formula, symmetry, system, method, result, measured
RbNa2Bi, Pmmn, -, GGA-PBEsol, unit-cell parameter a 5.466 angstrom; lattice constant b 7.240 angstrom; lattice parameter c 7.552 angstrom; ρ_calc 3.783 g/cm³; mean nearest-neighbour distance 3.385 angstrom, -
orthorhombic Ba2ZnAl, Imm2, -0.75% biaxial strain in the (100) plane, r²SCAN, unit-cell parameter a 4.080 angstrom; lattice constant b 5.738 angstrom; lattice parameter c 11.03 angstrom; ρ_calc 4.719 g/cm³; mean nearest-neighbour distance 3.032 angstrom, -
monoclinic ScBi3Ru2O9, C2/m, at 10 GPa, r²SCAN, unit-cell parameter a 16.56 angstrom; lattice constant b 5.703 angstrom; lattice parameter c 3.944 angstrom; ρ_calc 9.110 g/cm³; mean nearest-neighbour distance 2.045 angstrom; minimum first-shell distance around Bi 2.297 angstrom, -
monoclinic C6H4BBrO2, C2/c, -2.25% biaxial strain in the (001) plane, HSE06+D3, unit-cell parameter a 10.43 angstrom; lattice constant b 9.881 angstrom; lattice parameter c 7.289 angstrom; ρ_calc 2.003 g/cm³; mean nearest-neighbour distance 1.243 angstrom; minimum first-shell distance around H 1.080 angstrom, "C6H4BBrO2 (C2/c): a = 10.725, b = 10.068, c = 7.208 Å (120 K, X-ray diffraction, on the paper's own axes)"
tetragonal CdHgO2, I-42d, -, r²SCAN, unit-cell parameter a 5.160 angstrom; lattice parameter c 10.36 angstrom; ρ_calc 8.312 g/cm³; mean nearest-neighbour distance 2.219 angstrom, -
chalcopyrite AgInS2, I-42d, -0.5% uniaxial strain along [110], HSE, unit-cell parameter a 5.896 angstrom; lattice parameter c 11.39 angstrom; ρ_calc 4.812 g/cm³; mean nearest-neighbour distance 2.499 angstrom; minimum first-shell distance around S 2.474 angstrom; distance from S to its farthest first-shell neighbor 2.576 angstrom, "unstrained AgInS2 (chalcopyrite, I-42d): a = 5.828, c = 11.19 Å (298 K, low-temperature form), density 5 g/cm³ (low-temperature form)"
orthorhombic Mg2Hf2SbAs, Cmcm, -0.5% biaxial strain in the (001) plane, r²SCAN, unit-cell parameter a 5.961 angstrom; lattice constant b 14.35 angstrom; lattice parameter c 5.999 angstrom; ρ_calc 7.794 g/cm³; mean nearest-neighbour distance 2.807 angstrom; minimum first-shell distance around Mg 2.761 angstrom, -
trigonal MgHg3Se3Te, P3m1, -1.5% biaxial strain in the (11-20) plane, r²SCAN, unit-cell parameter a 4.381 angstrom; lattice parameter c 14.15 angstrom; ρ_calc 6.883 g/cm³; mean nearest-neighbour distance 2.652 angstrom; minimum first-shell distance around Te 2.775 angstrom; distance from Te to its farthest first-shell neighbor 2.827 angstrom, -
trigonal TaHf7N4, P3m1, +1.6% biaxial strain in the (0001) plane, r²SCAN, unit-cell parameter a 3.252 angstrom; lattice parameter c 20.33 angstrom; ρ_calc 13.25 g/cm³; mean nearest-neighbour distance 2.259 angstrom; minimum first-shell distance around N 2.225 angstrom; distance from N to its farthest first-shell neighbor 2.284 angstrom, -
La2LuNiAl3Ge2, Amm2, +2% uniaxial strain along [010], r²SCAN, unit-cell parameter a 4.152 angstrom; lattice constant b 13.20 angstrom; lattice parameter c 6.944 angstrom; ρ_calc 6.440 g/cm³; mean nearest-neighbour distance 2.723 angstrom; minimum first-shell distance around Ni 2.598 angstrom, -
orthorhombic SO2Cl2, Fdd2, -, r²SCAN+D3(BJ), unit-cell parameter a 10.03 angstrom; lattice constant b 14.56 angstrom; lattice parameter c 5.661 angstrom; ρ_calc 2.168 g/cm³; mean nearest-neighbour distance 1.653 angstrom, -
CoIrGe2, P21, +1.6% uniaxial strain along [001], r²SCAN, unit-cell parameter a 4.756 angstrom; lattice constant b 4.749 angstrom; lattice parameter c 4.895 angstrom; ρ_calc 11.91 g/cm³; mean nearest-neighbour distance 2.349 angstrom; minimum first-shell distance around Co 2.312 angstrom, -
K2NbCl2Br4, C2/m, -, r²SCAN, unit-cell parameter a 12.27 angstrom; lattice constant b 7.434 angstrom; lattice parameter c 7.546 angstrom; ρ_calc 3.424 g/cm³; mean nearest-neighbour distance 2.667 angstrom; interaxial angle β in the conventional cell 127.7 degrees, -
In3Ga2As3Sb2, Imm2, -, r²SCAN, unit-cell parameter a 4.322 angstrom; lattice constant b 4.339 angstrom; lattice parameter c 30.55 angstrom; ρ_calc 5.519 g/cm³; mean nearest-neighbour distance 2.615 angstrom; minimum first-shell distance around Ga 2.528 angstrom, -
V2AlC MAX phase, P63/mmc, -2.4% biaxial strain in the (11-20) plane, r²SCAN, unit-cell parameter a 2.846 angstrom; lattice parameter c 12.80 angstrom; ρ_calc 5.109 g/cm³; mean nearest-neighbour distance 2.153 angstrom; minimum first-shell distance around V 1.983 angstrom; distance from V to its farthest first-shell neighbor 2.011 angstrom, "unstrained V2AlC (211 MAX phase, P63/mmc): density 4.8 g/cm³; unstrained V2AlC (P63/mmc): a = 2.918 Å (powder, X-ray diffraction)"
tetragonal RuCoIr6, P4/mmm, at 10 GPa, r²SCAN, unit-cell parameter a 3.769 angstrom; lattice parameter c 7.539 angstrom; ρ_calc 20.37 g/cm³; mean nearest-neighbour distance 2.656 angstrom; minimum first-shell distance around Co 2.653 angstrom; distance from Co to its farthest first-shell neighbor 2.665 angstrom, -
tetragonal AuCu2GeTe4, I-42m, +3% biaxial strain in the (001) plane, r²SCAN, unit-cell parameter a 6.240 angstrom; lattice parameter c 11.45 angstrom; ρ_calc 6.755 g/cm³; mean nearest-neighbour distance 2.602 angstrom; minimum first-shell distance around Te 2.573 angstrom; distance from Te to its farthest first-shell neighbor 2.727 angstrom, -
PdNb2S6, C2/m, -, r²SCAN+D3(BJ), unit-cell parameter a 11.80 angstrom; lattice constant b 3.276 angstrom; lattice parameter c 9.940 angstrom; ρ_calc 4.640 g/cm³; mean nearest-neighbour distance 2.399 angstrom; interaxial angle β in the conventional cell 115.5 degrees, -
Mg4Rh2PtAu, R-3m, -, r²SCAN, unit-cell parameter a 4.421 angstrom; lattice parameter c 21.66 angstrom; ρ_calc 9.447 g/cm³; mean nearest-neighbour distance 2.680 angstrom; minimum first-shell distance around Rh 2.683 angstrom; distance from Rh to its farthest first-shell neighbor 2.732 angstrom, -
Mg6MnO8, Fm-3m, -, GGA-PBEsol, unit-cell parameter a 8.374 angstrom; ρ_calc 3.719 g/cm³; mean nearest-neighbour distance 2.008 angstrom, a = 8.382 Å (powder)
orthorhombic Sr3Zn2Sn2, Immm, +1.5% biaxial strain in the (001) plane, r²SCAN, unit-cell parameter a 4.670 angstrom; lattice constant b 4.960 angstrom; lattice parameter c 19.13 angstrom; ρ_calc 4.729 g/cm³; mean nearest-neighbour distance 2.947 angstrom; minimum first-shell distance around Zn 2.473 angstrom, -
L10 CoPt, P4/mmm, -0.75% biaxial strain in the (001) plane, GGA-PBEsol, unit-cell parameter a 2.635 angstrom; lattice parameter c 3.695 angstrom; ρ_calc 16.44 g/cm³; mean nearest-neighbour distance 2.624 angstrom; minimum first-shell distance around Pt 2.624 angstrom; distance from Pt to its farthest first-shell neighbor 2.635 angstrom, "unstrained CoPt (P4/mmm): a = 2.691, c = 3.684 Å (diffraction); unstrained CoPt (phase not stated): density 15.74 g/cm³ (annealed, partially ordered)"
rhombohedral V7Cr6, R-3m, -, r²SCAN, unit-cell parameter a 4.692 angstrom; lattice parameter c 25.88 angstrom; ρ_calc 6.750 g/cm³; mean nearest-neighbour distance 2.424 angstrom; minimum first-shell distance around V 2.298 angstrom; distance from V to its farthest first-shell neighbor 2.959 angstrom, -
orthorhombic Mn2HfTeO8, Cmmm, no spin, GGA-PBEsol, unit-cell parameter a 6.500 angstrom; lattice constant b 6.464 angstrom; lattice parameter c 6.174 angstrom; ρ_calc 6.965 g/cm³; mean nearest-neighbour distance 1.936 angstrom, -
monoclinic Mg2GeSiO6, Cc, +1.2% uniaxial strain along [001], r²SCAN, unit-cell parameter a 9.511 angstrom; lattice constant b 8.860 angstrom; lattice parameter c 5.136 angstrom; ρ_calc 3.856 g/cm³; mean nearest-neighbour distance 1.748 angstrom; minimum first-shell distance around Mg 2.001 angstrom, -
CeSF, P4/nmm, -, GGA-PBEsol, unit-cell parameter a 3.881 angstrom; lattice parameter c 6.896 angstrom; ρ_calc 6.112 g/cm³; mean nearest-neighbour distance 2.634 angstrom, "a = 4.01, c = 6.95 Å (PbClF type), density 5.62 g/cm³ (tetragonal PbFCl type, 298 K, directly measured, not X-ray)"
orthorhombic Ta2NbWSe8, Pmm2, -, r²SCAN+rVV10, unit-cell parameter a 3.419 angstrom; lattice constant b 13.01 angstrom; lattice parameter c 5.944 angstrom; ρ_calc 7.978 g/cm³; mean nearest-neighbour distance 2.569 angstrom; minimum first-shell distance around Ta 2.565 angstrom, -
triclinic Mg3Zn3S5Se, P1, -2.4% uniaxial strain along [100], HSE, unit-cell parameter a 6.691 angstrom; lattice constant b 6.886 angstrom; lattice parameter c 7.518 angstrom; ρ_calc 3.254 g/cm³; mean nearest-neighbour distance 2.377 angstrom; minimum first-shell distance around Mg 2.426 angstrom, -
trigonal Ni3CuAl6, P3m1, -, r²SCAN, unit-cell parameter a 4.033 angstrom; lattice parameter c 9.746 angstrom; ρ_calc 4.856 g/cm³; mean nearest-neighbour distance 2.409 angstrom; minimum first-shell distance around Cu 2.478 angstrom; distance from Cu to its farthest first-shell neighbor 2.728 angstrom, -
monoclinic Al2Ga2S5Se, C2, -0.75% biaxial strain in the (001) plane, HSE, unit-cell parameter a 10.61 angstrom; lattice constant b 6.067 angstrom; lattice parameter c 6.673 angstrom; ρ_calc 4.007 g/cm³; mean nearest-neighbour distance 2.376 angstrom; minimum first-shell distance around Se 2.495 angstrom, -
hexagonal YCo5, P6/mmm, -, GGA-PBEsol, unit-cell parameter a 4.829 angstrom; lattice parameter c 3.891 angstrom; ρ_calc 8.105 g/cm³; mean nearest-neighbour distance 2.459 angstrom; minimum first-shell distance around Co 2.393 angstrom; distance from Co to its farthest first-shell neighbor 2.415 angstrom, "a = 4.941, c = 3.971 Å, density 7.6 g/cm³ (X-ray density)"
Ta3Ir2PdGaAlIn, Pm, +1.5% uniaxial strain along [001], r²SCAN, unit-cell parameter a 7.547 angstrom; lattice constant b 2.918 angstrom; lattice parameter c 7.700 angstrom; ρ_calc 14.12 g/cm³; mean nearest-neighbour distance 2.665 angstrom; minimum first-shell distance around In 2.704 angstrom, -